Ti4IrAu (P4/mmm, tetragonal); PET-MAD-S 1.6 (machine-learned potential); bulk modulus 132 GPa
AgIn4 (I4/mmm, tetragonal); MACE-MPA-0 (machine-learned potential); bulk modulus 39 GPa
Ba2Ca2Au4BiSb3 (Cm); SevenNet-0 (machine-learned potential); bulk modulus 40 GPa
CoPtB2 (C2/m, monoclinic); PET-OMat-S (machine-learned potential); bulk modulus 258 GPa
Sn3Ge2 (Cm, monoclinic); PET-MAD-S 1.6 (machine-learned potential); bulk modulus 56 GPa
Sr2SH2 (P-3m1, trigonal); r2SCAN; bulk modulus 43 GPa
Ga2BAs2Sb (Imm2, orthorhombic); HSE06; bulk modulus 81 GPa
Pb4Sn2Te5Se (C2/m); PET-OMAD-S (machine-learned potential); bulk modulus 42 GPa
Ru2Te3 (R-3, rhombohedral); PET-OMat-S (machine-learned potential); bulk modulus 59 GPa
Ru5Ni2 (R-3m, rhombohedral); PET-OMat-S (machine-learned potential); bulk modulus 254 GPa
Sr3PtAl3Sn2 (P-62m); MACE-MPA-0 (machine-learned potential); bulk modulus 51 GPa
Y5GaSe4 (I4/m, tetragonal); PET-OMAD-S (machine-learned potential); bulk modulus 74 GPa
FeB (Cmcm, orthorhombic); PET-OMat-S (machine-learned potential); bulk modulus 250 GPa [experimental value: FeB (Pnma): bulk modulus = 248 GPa (powder, X-ray diffraction in a diamond anvil cell to 24 GPa)]
SrZnC2O6 (R-3); MACE-MPA-0 (machine-learned potential); bulk modulus 83 GPa
Fe2Rh8PtAuGa4 (I4/mmm, tetragonal); r2SCAN (remark: doubtful: it relaxed to a cell whose proportions differ from the given one's by over 8%); bulk modulus 215 GPa
AlB2As2Sb (P3m1, trigonal); PBEsol; bulk modulus 95 GPa
NbSe2H (R3m, rhombohedral); r²SCAN+D3(BJ); bulk modulus 54 GPa
CsGaO2 (C2/m, monoclinic); SevenNet-0 (machine-learned potential); bulk modulus 96 GPa
Pt4Ni3Ga (I4/mmm, tetragonal); PET-OMat-S (machine-learned potential); bulk modulus 207 GPa
AgCuIn2Se4 (I-42m, tetragonal); PET-OMAD-S (machine-learned potential); bulk modulus 57 GPa
Ti5NbRu6 (Immm, orthorhombic); PET-MAD-S 1.6 (machine-learned potential); bulk modulus 161 GPa
BaMg2Bi2 (I4/mmm, tetragonal); PBEsol; bulk modulus 34 GPa
Ag2In2Se3S (Pc, monoclinic); MACE-MPA-0 (machine-learned potential); bulk modulus 42 GPa
LaRuSbO6 (P312, trigonal); PBEsol; bulk modulus 143 GPa